formula; symmetry; system; method; mean atomic volume [Å³ per atom]; lab value
cubic perovskite CaSnO3; Pm-3m; -; PET-OMat-S (machine-learned potential); 13.5; volume = 10.97 Å³/atom (diffraction)
elemental selenium; Pm-3m, cubic; -; SCAN; 22.1; Se (P21/c): volume = 29.81 Å³/atom (299 K, diffraction)
HfMoN2; P-3m1, trigonal; (0001) plane strained biaxially by +1%; LDA; 10.6; -
ScAuGe; P63mc, hexagonal; -; PET-MAD-S 1.6 (machine-learned potential); 18.7; volume = 18.34 Å³/atom (diffraction)
Co4NiSi10; C2/m, monoclinic; +1.6% [001] uniaxial strain; GGA-PBE; 12.9; -
Mg2Zn2SeTe3; Pm, monoclinic; (001) plane strained biaxially by +1%; GGA-PBEsol; 29.3; -
Al6P5As; P3m1, trigonal; -; PET-OMAD-S (machine-learned potential); 20.8; -
In2AlGaAs4; Pm, monoclinic; -; PBEsol+D3; 25.3; -
VSnS2Se2; P-3m1, trigonal; -; PBE+D3(BJ); 20.9; -
Sr2Zr2Se3Te3; Amm2, orthorhombic; -; rev-vdW-DF2; 30.5; -
Pb2SnZr3O9; P4/mmm, tetragonal; -; GGA-PBE; 14.6; -
CoNiSi4; R-3m, rhombohedral; -0.75% [0001] uniaxial strain; GFN1-xTB (tight binding); 14.1; -
HfZr2GeO8; Cm, monoclinic; -; r²SCAN; 13.3; -
BaSrZr2O6; R3m, rhombohedral; -; rSCAN; 14.5; -
NaAg3Li4S4; P-43m, cubic; -; GGA-PBE; 18.5; -
ordered In0.6Al0.4P; I-4m2, tetragonal; -; PET-OMat-S (machine-learned potential); 24.0; -
WTiO4; Pmn21; at 6 GPa; r²SCAN; 10.6; -
KLiNb2O6; R32, rhombohedral; 12 GPa; MS2; 11.1; -
ZrAlB4; Pmmm, orthorhombic; -; PET-MAD-S 1.6 (machine-learned potential); 9.7; -
CoAg2Cu; P-6m2; -; GGA-PBEsol; 14.0; -
W3C; Pnma; -2.4% biaxial strain in the (010) plane; LDA; 12.4; -
ordered GeS0.75Se1.25; C2, monoclinic; -; optB88-vdW; 26.4; -
lithium ditungstate; P-1, triclinic; (001) plane strained biaxially by -2%; r²SCAN; 12.2; unstrained Li2W2O7 (P-1): volume = 12.26 Å³/atom (diffraction)
KLaHf2O6; Pmm2, orthorhombic; -; GGA-PBE; 14.1; -